## In3As2Sb [Pmn21]
PET-MAD-S 1.6 (machine-learned potential) results
average volume per atom: 30.5 Å3/atom

## In2ScAl2N5 [R3m], on the lattice of In2GaAl2N5
r²SCAN results
remark: without LO-TO splitting
top zone-centre optical mode: 861 cm^-1

## Ba2Sb2O2Te3 [C2/m]
r2SCAN+D3(BJ) results
remark: doubtful
electron band mass: 0.26 m₀

## TiZn2Sb [No. 119]
GGA-PBEsol results
direction-averaged ρλ: 16.08 10⁻¹⁶ Ω m²
basal-plane ρλ: 14.57 10⁻¹⁶ Ω m²
out-of-plane (c-axis) ρλ product: 20.26 10⁻¹⁶ Ω m²
Poisson's ratio from the Hill-averaged bulk and shear moduli: 0.242
speed of sound (longitudinal, polycrystalline): 5.041 km/s
polycrystalline transverse sound velocity: 2.940 km/s

## SrAgF4 [No. 140]
r²SCAN results
crystallographic density D_x: 4.872 g/cm3
average nearest-neighbor distance: 2.164 angstrom
cell parameter a: 5.775 angstrom
lattice parameter c: 11.10 angstrom
average of the 8 shortest interatomic distances from the Sr site: 2.492 angstrom
experiment: a = 5.73 Å (powder, Guinier X-ray diffraction)

## Na2AcBiSe4 [No. 10]
MACE-MPA-0 (machine-learned potential) results
compression modulus: 31 GPa

## LiSrZnF6 [No. 149], biaxially strained by +1.5% in the (0001) plane
WC results
calculated E_g: 0.00 eV

## Mg3ZnO4 [No. 187], uniaxial strain ε = +2% along [11-20]
vdW-DF-cx results
calculated E_g: 2.32 eV

## Si5C [No. 119]
PET-OMAD-S (machine-learned potential) results
average volume per atom: 16.3 Å3/atom

## Mo3S4SeTe [Cm], at 6 GPa
DFT-LDA results
calculated E_g: 0.38 eV

## CaAuInGa [No. 12], at 4.5 GPa
r²SCAN results
minimum optical phonon frequency ω_min at the Γ point (imaginary modes negative): 69.54 cm^-1

## Ca2Mg2SiGe [No. 26]
r²SCAN results
compression modulus: 52 GPa

## MgB2GeO6 [No. 148], biaxially strained by +1.5% in the (11-20) plane
r2SCAN+rVV10 results
average volume per atom: 8.8 Å3/atom

## Mn2CoSn [No. 216], biaxially strained by +2% in the (111) plane
HSE results
remark: doubtful: the run may have ended in a false, metastable or unconverged electronic or spin state
magnetization M: 2.34 μB per atom
experiment: unstrained Mn2CoSn (F-43m): saturation moment per atom 0.745 μB (polycrystal, 5 K, SQUID)

## SrCaS2 [R-3m], +2% biaxial strain in the (10-10) plane
HSE results
calculated E_g: 3.39 eV

## Ba2V3O9 [No. 4], biaxially strained by +0.5% in the (001) plane
PBEsol+DMFT results
largest paramagnetic-state d-shell local moment at long times: 0.993 μB
largest instantaneous d-shell magnetic moment: 1.578 μB